Calculated properties

MnP-type WP (100), d_slab = 11.4 Å by DFT (LDA) -> calculated energy gap 0.00 eV; vs experimental value: bulk WP (Pnma): band gap = 0 eV (a metal, no gap)